Computed values

| formula | space group | case | functional | remark | result | measured |
|---|---|---|---|---|---|---|
| Y4Sb3Bi | No. 13 | - | r2SCAN | - | N(E) within ~0.4 eV of E_F 0.111 states/eV per atom; total energy with respect to the I4/mmm-ordered phase -1.003 meV per atom | - |
| PdCoNi2Si8 | No. 166 | at 6 GPa | MS-PBEl | - | N(E) within ~0.4 eV of E_F 0.212 states/eV per atom | - |
| UIrSi | Pnma | +1.5% biaxial strain in the (001) plane, other dimensions held | PBEsol | - | N(E) within ~0.4 eV of E_F 1.771 states/eV per atom; spin polarization P close to the Fermi level 44.75 %; highest spin moment of any atom 1.037 Bohr magnetons; strain energy per atom 9.620 meV per atom; mean in-plane stress (negative in compression) 5.524 GPa | - |
| Al4Nb3C6 | No. 166 | - | r2SCAN | - | N(E) within ~0.4 eV of E_F 0.236 states/eV per atom | - |
| PtCo2Ni2Si10 | No. 160 | at 3 GPa | PBEsol | - | N(E) within ~0.4 eV of E_F 0.219 states/eV per atom | - |
| D019 Fe3Ge | - | spins parallel | mBEEF | - | N(E) within ~0.4 eV of E_F 0.584 states/eV per atom; spin polarization P close to the Fermi level -20.39 %; highest spin moment of any atom 2.475 Bohr magnetons | Fe3Ge (hexagonal kagome, Mn3Sn type, P63/mmc): ordered moment 2 μB (for Fe) |
| LuSe5 | No. 63 | - | TM | - | N(E) within ~0.4 eV of E_F 0.478 states/eV per atom | - |
| CoNiCl6 | No. 162 | - | rev-vdW-DF2 | doubtful: the average over energy may be far from the value at the Fermi level itself, and can even change the other way | N(E) within ~0.4 eV of E_F 0.504 states/eV per atom | - |
| MoAu5 | P2/m | +1.6% biaxial strain in the (001) plane | HISS | - | N(E) within ~0.4 eV of E_F 0.279 states/eV per atom; highest spin moment of any atom 2.991 Bohr magnetons | - |
| Mn2Ag5Ga | No. 55 | - | PBEsol | not the ground state | N(E) within ~0.4 eV of E_F 0.606 states/eV per atom; spin polarization P close to the Fermi level -55.66 %; Hill-averaged shear modulus G_H 32.13 GPa; Hill Young's modulus E_H 87.83 GPa; highest spin moment of any atom 3.927 Bohr magnetons; Poisson's ratio from the Hill-averaged bulk and shear moduli 0.367 | - |
| Ta4MoSe10 | Cm | - | BEEF-vdW | - | N(E) within ~0.4 eV of E_F 0.493 states/eV per atom | - |
| RhCo3Ni2Ga6 | No. 139 | - | r2SCAN | - | N(E) within ~0.4 eV of E_F 0.342 states/eV per atom; spin polarization P close to the Fermi level 10.55 %; highest spin moment of any atom 1.163 Bohr magnetons | - |
| Zr2TiPt4Si4 | Immm | +1.2% uniaxial strain along [010] | r2SCAN | - | N(E) within ~0.4 eV of E_F 0.340 states/eV per atom; strain energy per atom 1.676 meV per atom; longitudinal stress in uniaxial tension (+) or compression (−) 2.821 GPa | - |
| Al3Sb2As | No. 63 | +1.2% uniaxial strain along [001] | HSE06 | - | N(E) within ~0.4 eV of E_F 0.263 states/eV per atom | - |
| URh2Ge2 | I4/mmm | - | HSE12s | - | N(E) within ~0.4 eV of E_F 0.346 states/eV per atom; highest spin moment of any atom 2.103 Bohr magnetons | - |
| Ge7Si2C3 | No. 156 | - | LAK | - | N(E) within ~0.4 eV of E_F 0.117 states/eV per atom | - |
| TaPt6Pb | Amm2 | +1% biaxial strain in the (100) plane, other dimensions held | HSE12 | - | N(E) within ~0.4 eV of E_F 0.327 states/eV per atom | - |
| Ta11NbCr4 | No. 221 | -2% uniaxial strain along [111] | r2SCAN | - | N(E) within ~0.4 eV of E_F 1.177 states/eV per atom; strain energy per atom 1.473 meV per atom; longitudinal stress in uniaxial tension (+) or compression (−) -1.841 GPa | - |
| tetragonal Mo5Si3 | No. 140 | - | PBEsol | - | N(E) within ~0.4 eV of E_F 0.652 states/eV per atom | - |
| WPdSi | No. 62 | on the lattice of TiPdSi | LDA | - | N(E) within ~0.4 eV of E_F 0.580 states/eV per atom | - |
| Co2NiPd2Al5 | P-1 | - | HSE06 | - | N(E) within ~0.4 eV of E_F 0.375 states/eV per atom | - |
| Ba3Ag3Cd2InGe6 | No. 22 | +3.38% shear strain between [010] and [100] | r2SCAN | - | N(E) within ~0.4 eV of E_F 0.248 states/eV per atom; strain energy per atom 3.590 meV per atom; shear component of the stress tensor 1.403 GPa | - |
| HfTiCr4 | No. 51 | -4.5% uniaxial strain along [100] | PBEsol | - | N(E) within ~0.4 eV of E_F 0.711 states/eV per atom; strain energy per atom 17.32 meV per atom; longitudinal stress in uniaxial tension (+) or compression (−) -8.935 GPa | - |
| C14 TiCr2 | No. 194 | -1.5% biaxial strain in the (10-10) plane | LDA | - | N(E) within ~0.4 eV of E_F 0.768 states/eV per atom | - |